Task: estimate the DD-RSH-CAM+SOC result for rhombohedral RbScTe2 (R-3m, rhombohedral) (+1% uniaxial strain along [1-100], other dimensions held).
Answer: computed minimum direct band gap 2.388 eV

Task: estimate the r2SCAN-L result for orthorhombic Cs2H4AsP (Imm2, orthorhombic).
Answer: harmonic mean of the directional hole effective masses 0.675 m0

Q: What does PBEsol give for half-Heusler MgCuSn?
A: The a-axis length is 6.156 Å, the density ρ is 5.883 g/cm³, the average nearest-neighbor distance ⟨dNN⟩ is 2.665 Å and the avg. distance from Sn to its 4 NNs is 2.665 Å.
In experiments on it, a = 6.224 Å (diffraction).

Q: What does PBEsol give for tetragonal Ta2MoGa (P4/mmm, tetragonal)?
A: The V/N is 16 Å³ per atom.

Task: estimate the HSE06@PBE result for KSrCO3F (P-6m2) (-1% biaxial strain in the (0001) plane).
Answer: computed minimum direct band gap 5.991 eV
Experiment gives unstrained KSrCO3F (P-6m2) an optical gap of 6.36 eV (single crystal, UV transmission cut-off wavelength).

Task: estimate the PBEsol result for B2PAs (P-4m2) (+0.75% biaxial strain in the (100) plane).
Answer: V/N 13 Å³ per atom

Q: What does mBEEF give for CsH2SI (Pmma)?
A: The ΔHf is -0.8 eV atom⁻¹.

Q: What does PBEsol give for SrTaNO2 (P4mm)?
A: The harmonic mean of the directional hole effective masses is 0.482 m0, the Hill shear modulus is 89.97 GPa, the polycrystalline Young's modulus (Hill) is 226.3 GPa, the c11 is 376.9 GPa and the c12 is 99.94 GPa.

Task: estimate the mBJ result for rhombohedral MgHg2Zn2S5 (R3m, rhombohedral).
Answer: harmonic mean of the directional hole effective masses 0.623 m0

Task: estimate the HSE12s+SOC result for rhombohedral V2SbS (R3m, rhombohedral).
Answer: V/N 16 Å³ per atom

Q: What does MACE-MPA-0 (machine-learned potential) give for cubic Y2GaAl (Fm-3m, cubic) (remark: without LO-TO splitting)?
A: The top zone-centre optical mode is 226 1/cm.

Task: estimate the MN15 result for cubic NaCaSb (F-43m, cubic).
Answer: computed minimum direct band gap 3.158 eV

Task: estimate the r2SCAN result for tetragonal Ti2CuHg (P4/mmm, tetragonal).
Answer: highest zone-center phonon frequency of the computed cell 290.3 1/cm

Task: estimate the PET-OMAD-S (machine-learned potential) result for tetragonal Ti2TaN3 (I4/mmm, tetragonal).
Answer: lowest zone-center optical phonon frequency (negative if imaginary) -68.08 1/cm

Task: estimate the rev-vdW-DF2 result for CrAs2 (C2/m) (+4.5% uniaxial strain along [001]).
Answer: mean density of states in a window of roughly ±0.2 eV centred on EF 0.447 states/eV per atom, elastic strain energy 17.31 meV per atom and uniaxial stress (tension positive) 8.013 GPa

Q: What does PBEsol give for tetragonal Mg3HfPd4 (P4/mmm, tetragonal)?
A: The mean density of states in a window of roughly ±0.2 eV centred on EF is 0.462 states/eV per atom, the c11 is 84.47 GPa, the c12 is 79.44 GPa, the c13 is 108.0 GPa, the c33 is 119.5 GPa and the c44 is 57.19 GPa.

Task: estimate the r2SCAN result for trigonal MgCdHg2Se4 (P3m1, trigonal).
Answer: harmonic mean of the directional hole effective masses 0.117 m0

Q: What does r2SCAN give for Ni7Zn (Fm-3m)?
A: The lowest zone-center optical phonon frequency (negative if imaginary) is 137.3 1/cm.

Task: estimate the PBEsol result for InGaAl2N4 (R3m) (remark: without LO-TO splitting).
Answer: top zone-centre optical mode 766 1/cm

Task: estimate the r2SCAN+D3(BJ) result for orthorhombic Hf2NbTiN2 (Amm2, orthorhombic).
Answer: V/N 14 Å³ per atom

Task: estimate the HSE06 result for monoclinic In2S3 (indium sulphide) (C2/m, monoclinic).
Answer: computed energy gap 1.8 eV
In the lab, In2S3 (β, I41/amd) shows a band gap of 2.0 eV.

Q: What does PBEsol give for orthorhombic GaAl2P3 (C2221, orthorhombic)?
A: The ΔHf is -0.5 eV atom⁻¹.

Task: estimate the LDA result for monoclinic Sn2Pb2STe2Se (Pm, monoclinic).
Answer: harmonic mean of the directional hole effective masses 0.284 m0

Task: estimate the PBEsol result for monoclinic Cd3HgSn4S4 (Cm, monoclinic).
Answer: a-axis length 11.98 Å, b 7.934 Å, unit-cell edge length c 7.227 Å, density ρ 6.531 g/cm³, average nearest-neighbor distance ⟨dNN⟩ 2.674 Å and β angle of the conventional unit cell 122.4 °